First-principles data

Q: What does r²SCAN+rVV10 give for Ba3H2O8Sn2 (P1)?
A: The incompressibility is 94 GPa.

Task: estimate the HSE06 result for CsAuSe (I4/mmm).
Answer: formation energy -0.84 eV per atom

Q: What does r²SCAN+U give for LiURuO6 (P-31c)?
A: The highest magnetic moment on any atom is 1.49 Bohr magnetons, the volume magnetization μ0M is 0.00 T and the E(lowest non-FM order) − E(FM) is -22 meV per magnetic atom.

Q: What does r2SCAN give for 2H delafossite CuO2Y?
A: The net magnetization is 0.00 μB/atom.

Q: What does PBE give for Na2NiO3 (C2/m)?
A: The crystallographic density Dx is 4.04 g/cm^3, the E_hull (compound itself excluded from the hull) is -35 meV per atom and the crystal binding energy relative to isolated atoms is 3.87 eV per atom.

Q: What does PBE give for GdOs2Si2 (I4/mmm)?
A: The formation energy is -0.70 eV per atom.

Q: What does PBE give for CaFe2O4 (I4_1/amd)?
A: The calculated band-gap energy is 0.46 eV.
Experimentally, CaFe2O4 (Pnma) has a band gap of 1.9 eV (p-type).

Q: What does r²SCAN+rVV10 give for CsMgSe2TeY (Cmcm)?
A: The crystallographic density Dx is 4.30 g/cm^3, the E_hull (compound itself excluded from the hull) is 48 meV per atom and the crystal binding energy relative to isolated atoms is 4.16 eV per atom.

Task: estimate the r2SCAN result for Li4O8Pt3 (R-3m).
Answer: net magnetization 0.00 μB/atom

Task: estimate the HSE06 result for AlBr6Cs2Na (Fm-3m).
Answer: formation energy -1.64 eV per atom

Task: estimate the r2SCAN result for RbBF4 (F-43m).
Answer: crystallographic density Dx 2.89 g/cm^3, E_hull (compound itself excluded from the hull) 35 meV per atom and crystal binding energy relative to isolated atoms 4.92 eV per atom

Q: What does PBE give for O3SeSr (Pnma)?
A: The mean atomic volume is 16.1 Å³ per atom.
In the lab, O3SeSr (P21/m) shows a volume of 15.29 Å³/atom (295 K, diffraction).

Task: estimate the r2SCAN result for AlMgO5P (P2_1/c).
Answer: formation energy -2.95 eV per atom
In the lab, AlMgO5P (phase not stated) shows a formation enthalpy of -2394 kJ/mol, or -3.102 eV/atom.

Task: estimate the PBE result for Ag2O4SrZr (C2/m).
Answer: net magnetization 0.00 μB/atom

Q: What does r²SCAN+rVV10 give for NaSbSe2 (C2/c)?
A: The mean atomic volume is 26.5 Å³ per atom.

Q: What does PBE give for elpasolite-type AlF6NaRb2 (Fm-3m)?
A: The net magnetization is 0.00 μB/atom.